When SrTeO3 (C2) is measured, the volume is 17.89 Å³/atom (295 K, diffraction). With r2SCANh, we obtain for orthorhombic strontium tellurite (SrTeO3) [Pbcn] a volume of 19 Å³ per atom.
Calculations on triclinic VNbBe4N6 [P1] with DFT (r2SCAN) yield a volume of 9 Å³ per atom.
Calculations on NiPdO2 [Pmna] with r2SCAN+U yield a volume of 12 Å³ per atom.
With DFT (r2SCAN), we obtain for monoclinic ZnPt4Si3 [Pm] a volume of 15 Å³ per atom.
With r2SCAN+U, we obtain for orthorhombic ordered Sn0.5Ge0.5O2 [Cmmm] (no spin) a volume of 11 Å³ per atom.
With DFT (r2SCAN), we obtain for monoclinic FePrO4 [P2/c] a volume of 12 Å³ per atom.
Calculations on tetragonal Mg4Te3Br2 [I-4m2] with r2SCAN+rVV10 yield a volume of 32 Å³ per atom.
With r2SCAN+rVV10, we obtain for trigonal CrTeSe [P3m1] a volume of 23 Å³ per atom.
Calculations on orthorhombic AuCuK2S4 [Amm2] with DFT (r2SCAN) yield a volume of 30 Å³ per atom.
With r2SCAN+rVV10, we obtain for monoclinic ScAsTe3 [C2/m] a volume of 30 Å³ per atom.
Calculations on Sc4Zr3Ge2N10 [P-3m1] with DFT (r2SCAN) yield a volume of 12 Å³ per atom.
Calculations on trigonal SnGa3LiP4 [P3m1] with r2SCAN+rVV10 yield a volume of 21 Å³ per atom.
With r2SCAN+D4, we obtain for TiO(SeO3) [C2/c] a volume of 13 Å³ per atom.
In experiments on MoO3 (Pnma), the volume is 12.69 Å³/atom (diffraction). With r2SCAN+U, we obtain for orthorhombic molybdenum(VI) oxide (MoO3) [Pbcm] a volume of 13 Å³ per atom.
With DFT (r2SCAN), we obtain for tetragonal Ga2Ni4Hf4SbAs [I-42m] a volume of 17 Å³ per atom.
In experiments on YbPdSn2 (Cmcm), the volume is 22.63 Å³/atom (diffraction). With DFT (r2SCAN), we obtain for YbPdSn2 [Cmcm] a volume of 23 Å³ per atom.